First-principles data

[r²SCAN] Ba3Y2MoO9 in #2: volume = 15.4 Å³ per atom
[r²SCAN+rVV10] Cs2CuSbSe4 in #70: formation energy = -0.76 eV per atom
[r²SCAN+rVV10] NiPd2Au2 in #139: formation energy = -0.04 eV per atom
[r²SCAN+rVV10] YBi2O6 in #139: net magnetic moment = 0.00 μB per atom
[r²SCAN] orthorhombic inverse perovskite Ca3SiO (120) surface in #62: surface energy = 1.01 J/m²
[r²SCAN] CsRbLiPO4 in #62: mean surface energy of the equilibrium shape = 0.24 J/m², share of the equilibrium shape on its main form of face = 53 %, flatness of the equilibrium shape = 2, elongation of the equilibrium shape = 1.05, sphericity of the equilibrium shape = 0.78, formation energy of a 5 nm particle = -2.396 eV per atom
[HSE] MgAlAsTe in #33: volume = 27.9 Å³ per atom
[B3LYP] ilmenite-type CaSnO3: calculated band gap = 4.92 eV [experiment: band gap 4.4 eV (powder, optical absorption)]
[r²SCAN+rVV10] KNaF2 in P63/mmc: shear modulus = 25 GPa, Young's modulus = 63 GPa
[r²SCAN] SrCuAl3 (103) surface in #107: surface energy = 1.08 J/m²
[r²SCAN] Mg15TeSe2S12 in #44: bulk modulus = 74 GPa
[r²SCAN+rVV10] LaGaSiO in R3m: density = 5.21 g/cm³, cohesive energy = 5.39 eV/atom
[r²SCAN+rVV10] Rb2SrB3CN2 in #5: formation energy = -0.69 eV per atom
[r²SCAN] LiLa2LuSi2O8F2 in #4: net magnetic moment = 0.00 μB per atom
[HSE] La3Bi9O16(NO3)4 in #25: net magnetic moment = 0.00 μB per atom
[r²SCAN] ZnH2 in I-42d: bulk modulus = 14 GPa
[r²SCAN] Mn2FeRh4Sb in #59: formation energy = -0.42 eV per atom
[r²SCAN+rVV10] Mn2Ta5S10 in #20: net magnetic moment = 0.00 μB per atom
[HSE] 3R-LaCuO2: formation energy = -2.43 eV per atom
[HSE] CaY2O4 in #62: calculated least direct gap = 5.32 eV
[r²SCAN, against HSE06's band edges] BeTe in #186, H_i center: defect's donor level, below the conduction-band bottom = 2.08 eV, defect's deepest level, from the nearer band edge = 0.82 eV, defect's acceptor level, above the valence-band top = 0.82 eV, formation energy of interstitial H⁺ at the valence-band top = 1.60 eV
[r²SCAN+rVV10] Sr3Bi8CdO24 in #162: calculated band gap = 1.31 eV
[r²SCAN] Sr8CrNb15O48 in P1 (remark: the magnetic order is undecided): net magnetic moment = 0.01 μB per atom
[r²SCANh] Ag16AuB15O32 in #1: volume = 14.2 Å³ per atom
[r²SCAN+rVV10] Rb2TlPt3Ir3B7N7Te12 in P3: net magnetic moment = 0.00 μB per atom
[r²SCAN] InAl4N5 in #36: bulk modulus = 195 GPa
[r²SCAN+U+rVV10] cubic SrTiO3 in #221: net magnetic moment = 0.00 μB per atom
[r²SCAN+rVV10] BeGa2GeAs4 in #121: density = 5.14 g/cm³, energy above competing phases = 10 meV/atom, cohesive energy = 3.61 eV/atom
[r²SCAN+U] Be2NiMnAl2O8 (10-1) surface in #11: ionization potential = 5.79 eV
[r²SCAN] Ir5B2P (114) surface in #140 (remark: perhaps lowered by a distortion): surface energy = 1.30 J/m²
[r²SCAN] RbAcSiO4 in #62: shear modulus = 34 GPa, Young's modulus = 91 GPa
[DFT-LDA] Ni5GeBi in I4/mmm: bulk modulus = 168 GPa